Computed values

[PET-OMat-S (machine-learned potential)] GeO2 (Ima2), uniaxial [100] strain of +2%: volume = 20 A^3/atom [lab value: unstrained GeO2 (P42/mnm): volume 9.22 Å³/atom (diffraction)]
[r2SCAN meta-GGA] Sc6AsPS4 (C2/m): ΔEf = -2.0 eV atom⁻¹
[SG4] ordered Cs0.5K0.5Br (R-3m), P = 3 GPa: lowest zone-centre optic mode frequency (negative when imaginary) = 76.72 1/cm, mean clamped-ion dielectric constant = 2.857, n∞ (orientational average) = 1.690, double refraction (ne − no) = 0.016
[DFT-LDA] HfBC (P63/mmc): ΔEf = -0.4 eV atom⁻¹
[r2SCAN meta-GGA] ZnAl2Se4 (P-42m), uniaxial [110] strain of +0.75% (remark: without LO-TO splitting): highest-frequency Γ mode without LO–TO splitting = 405 1/cm
[DFT (PBEsol)] PtNiAgAl3 (P4mm): ΔEf = -0.6 eV atom⁻¹
[PET-OMAD-S (machine-learned potential)] tetragonal BaMoO4: volume = 16 A^3/atom [lab value: volume 16.67 Å³/atom (298 K, diffraction)]
[PET-MAD-S 1.6 (machine-learned potential)] C11b MoGe2: lowest zone-centre optic mode frequency (negative when imaginary) = 182.1 1/cm
[SCAN] rutile-type ZrO2 (P4_2/mnm), P = 2 GPa: calculated smallest direct gap = 4.127 eV [lab value: ZrO2 (monoclinic, P21/c) at ambient pressure: smallest direct gap 5.3 eV (electron energy loss spectroscopy)]
[PET-OMat-S (machine-learned potential)] IrGe2 (I4/mcm): ΔEf = -0.2 eV atom⁻¹
[r2SCAN meta-GGA] ordered TaW0.5Mo1.5 (P4/mmm): (ρλ)_c = 9.001 10⁻¹⁶ Ω m²
[HISS] Cu2ZnPbSe4 (I-4): volume = 24 A^3/atom
[CHGNet 0.3.0 (machine-learned potential)] NiCuSb2 (P-3m1), +2% biaxial strain in the (11-20) plane: volume = 19 A^3/atom [lab value: unstrained NiCuSb2 (P-3m1): volume 18.26 Å³/atom (diffraction)]
[DFT-LDA] Ca2SbH (P4/nmm): volume = 21 A^3/atom
[vdW-DF-C09] MnFe2ZnN (P4/mmm), +1% biaxial strain in the (110) plane: density of states N(E) averaged over approximately EF ± 0.2 eV = 1.084 states/eV per atom, spin polarization near EF = -33.56 %, highest spin moment of any atom = 2.825 μB
[HSE06 hybrid DFT] Nb2CrMn (Fm-3m), +2% strain along [001], no Poisson relaxation (remark: without LO-TO splitting): highest-frequency Γ mode without LO–TO splitting = 275 1/cm
[optPBE-vdW] paramontroseite VO2, biaxial ε∥ = +2%, (001) plane: density of states N(E) averaged over approximately EF ± 0.4 eV = 0.584 states/eV per atom, spin polarization near EF = 93.64 %, highest spin moment of any atom = 1.050 μB, energy relative to the unstrained structure = 4.829 meV per atom, mean in-plane stress (negative in compression) = 3.750 GPa
[HSE06 hybrid DFT] Zr5C2N3 (P-6m2): volume = 13 A^3/atom
[r2SCAN meta-GGA] TaPd3 (Pmmn): ΔEf = -0.5 eV atom⁻¹ [lab value: TaPd3 (I4/mmm): formation enthalpy -144.4 kJ/mol (direct synthesis calorimetry at 1473 K)]
[PET-OMat-S+D3(BJ) (machine-learned potential)] Y2H2SeS3 (Pm), +1.5% strain along [010], no Poisson relaxation: energy relative to the unstrained structure = 1.212 meV per atom, stress along the uniaxial loading direction (positive for tension) = 1.153 GPa
[RPA@r2SCAN] AlAsO4 (Cmmm): ΔE (vs. I-4 phase) = -20.63 meV per atom
[HSE06 hybrid DFT] NaLiZrSe3 (C2/m), biaxial ε∥ = -0.8%, (001) plane: longest Se–neighbour distance in the first coordination sphere = 2.943 Å, out-of-plane strain ε⊥ for the (001) orientation = 0.484 %
[DFT (PBEsol)] AlBAs2 (P-4m2): lowest zone-centre optic mode frequency (negative when imaginary) = 70.12 1/cm
[r2SCAN meta-GGA] SnCl3 (C2/m): calculated smallest direct gap = 3.102 eV
[DFT (PBEsol)] GeCu2O4 (C2/c), +2.4% uniaxial strain along [100] (remark: without LO-TO splitting): highest-frequency Γ mode without LO–TO splitting = 712 1/cm
[DFT (PBEsol)] NiAu4Cu2 (I4/mmm): ΔEf = 0.0 eV atom⁻¹
[r2SCAN meta-GGA] LaCu2Sn3 (P6/mmm): volume = 23 A^3/atom
[SevenNet-l3i5 (machine-learned potential)] cubic K2GeF6: volume = 16 A^3/atom [lab value: K2GeF6 (P-3m1): volume 14.13 Å³/atom (diffraction)]
[r2SCAN+rVV10] Mo2GaC MAX phase, biaxial ε∥ = -1%, (0001) plane: volume = 13 A^3/atom
[mBEEF] MnGaSn (I4mm): calculated band gap = 0.0 eV
[r2SCAN meta-GGA] MgAs2O6 (P-31m), -2.4% uniaxial strain along [11-20], other dimensions held (remark: doubtful: two programs disagree under PBEsol): energy relative to the unstrained structure = 7.148 meV per atom
[r2SCAN+SOC] Zr2Si (I4/mcm): volume = 19 A^3/atom [lab value: volume 19.29 Å³/atom (diffraction)]